{"formula": "PbSbO2I", "sg": "Cmmm", "xc": "HSE06", "calculated band gap [eV]": 2.4, "lab value": "PbSbO2I (alloy, I4/mmm): band gap = 2.48 eV (UV/Vis diffuse reflectance)"}
{"formula": "CuGaS2", "sg": "Pmc21", "xc": "r2SCAN", "ρ [g cm⁻³]": 4.41, "energy above the lowest-energy combination of other phases [meV per atom]": 12, "cohesive energy of the solid [eV per atom]": 3.86, "lab value": "CuGaS2 (I-42d): density = 4.369 g/cm³ (single crystal)"}
{"formula": "orthorhombic Mg1 O4 Se1", "sg": "Cmcm, #63", "xc": "r2SCAN", "electronic dielectric permittivity εel (r2SCAN meta-GGA)": 2.82}
{"formula": "tetragonal Be1 Ge1 Ni4", "sg": "P4/mmm, #123", "xc": "r2SCAN", "shear modulus μ [GPa]": 103, "Young's modulus [GPa]": 266}
{"formula": "rhombohedral Lu1 Mg2 O6 Ta1", "sg": "R3, #146", "xc": "r2SCAN", "average volume per atom [Å³ per atom]": 11}
{"formula": "tetragonal Cd1 O6 Ra2 W1", "sg": "I-42m, #121", "xc": "r2SCANh", "formation enthalpy [eV per atom]": -2.3}
{"formula": "orthorhombic Cl4 Sn1 Sr1", "sg": "Pmc2_1, #26", "xc": "r2SCAN+rVV10", "net magnetic moment μ [Bohr magnetons per atom]": 0.0}
{"formula": "marcasite-type NiSb2", "xc": "r2SCAN", "average volume per atom [Å³ per atom]": 21, "lab value": "volume = 19.00 Å³/atom (diffraction)"}
{"formula": "tetragonal Au1 Pd1 Pt1", "sg": "P4/nmm, #129", "xc": "r2SCAN", "maximum atomic magnetic moment μ_max [Bohr magnetons]": 0.43, "magnetisation μ0M [T]": 0.16, "absolute spin polarisation at the Fermi level [%]": 34, "lowest energy among non-FM spin configurations, referenced to FM [meV per magnetic atom]": 0.0}
{"formula": "orthorhombic H1 Lu1 S2", "sg": "Cmc2_1, #36", "xc": "rev-vdW-DF2", "ρ [g cm⁻³]": 4.62, "energy above the lowest-energy combination of other phases [meV per atom]": 26}
{"formula": "chalcopyrite AgAlSe2", "xc": "HSEsol", "calculated band gap [eV]": 2.2, "lab value": "band gap = 2.55 eV (chalcopyrite)"}
{"formula": "tetragonal N2 Pu1 Zr1", "sg": "I4_1/amd, #141", "xc": "r2SCAN", "average volume per atom [Å³ per atom]": 13}
{"formula": "Fe(OH)2", "sg": "P-3m1", "xc": "r2SCAN+U+rVV10", "maximum atomic magnetic moment μ_max [Bohr magnetons]": 3.52, "magnetisation μ0M [T]": 0.00, "lowest energy among non-FM spin configurations, referenced to FM [meV per magnetic atom]": -1, "lab value": "ordered moment = 3.5 μB (for Fe, 10 K, neutron powder diffraction)"}
{"formula": "vacancy-ordered double perovskite Rb2PdCl6", "xc": "HSE06", "calculated direct band gap [eV]": 2.29}
{"formula": "monoclinic F18 Na5 Ni3", "sg": "C2, #5", "xc": "r2SCAN+U", "average volume per atom [Å³ per atom]": 13}
{"formula": "K2NiF4-type K2ZnF4", "xc": "r2SCAN0", "average volume per atom [Å³ per atom]": 15, "lab value": "volume = 15.42 Å³/atom (diffraction)"}